DFT results

formula & symmetry & case & measured & method & remark & result \\
\hline
BaIrRhO6 & P312 & -1% uniaxial strain along [0001] & - & PBEsol+DMFT & - & largest lasting moment of a d shell in the paramagnet 0.000 μB; largest instantaneous moment of a d shell 1.277 μB; mass enhancement of the quasiparticles 1.013 \\
Sc2Ir3Ga & R-3m & - & - & PET-OMat-S (machine-learned potential) & without LO-TO splitting & top optical phonon 321 cm-1 \\
H2SO4 & C2/c & at 1.5 GPa & - & r²SCAN+D3(BJ) & - & lowest optical phonon at the zone centre (negative if imaginary) 57.65 cm⁻¹ \\
Pt6InGe & P4/mmm & - & - & SevenNet-0 (machine-learned potential) & - & volume 16.0 Å³/atom \\
TaMoIr2 & I-4m2 & - & - & HSE12s & without LO-TO splitting & top optical phonon 206 cm-1 \\
ordered Mg0.125Cd0.25Zn0.625Se & P3m1 & - & - & SCAN0 & - & calculated smallest direct gap 2.923 eV \\
Ti2O3 & Immm & - & Ti2O3 (R-3c): volume 10.44 Å³/atom (diffraction) & DFT-HSE06 & - & volume 10.4 Å³/atom \\
AlN & F-43m & external pressure of 1.5 GPa & AlN (zinc blende, F-43m) at ambient pressure: band gap 5.34 eV (indirect) & DFT-HSE06 & - & calculated band gap 4.64 eV \\
TaRu2Pt & I-4m2 & - & - & DFT-PBEsol & without LO-TO splitting & top optical phonon 214 cm-1 \\
Sc2SSe2 & Immm & - & - & vdW-DF-cx & - & mean electron mass 0.43 m_e \\
B4AlSb3As2 & Imm2 & +0.75% uniaxial strain along [001] & - & SCAN+rVV10 & - & calculated band gap 0.00 eV \\
AuIn3P2Se2 & P-4m2 & same cell size and shape as AgIn3P2Se2 & - & DFT-HSE06 & - & calculated band gap 0.24 eV \\
ordered Cs0.5K1.5AuSb & Pm & same cell size and shape as CsK3Au2As2 & - & r²SCAN+D3(BJ)-ATM & doubtful & mean electronic relative permittivity 7.253; long-wavelength refractive index (mean over directions) 2.693 \\
Nb2MoZn & P4/mmm & -1.5% strain applied along the [110] axis & - & rSCAN & doubtful & mean Fermi velocity 4.260 10⁵ m/s \\
ordered MgS0.5Se0.5 & P-4m2 & (100) biaxial strain, ε = +0.5% & - & DFT-r2SCAN & without LO-TO splitting & top optical phonon 333 cm-1 \\
AgZn2AlS4 & I-42m & - & - & DFT-PBEsol & - & energy of formation -0.79 eV/atom \\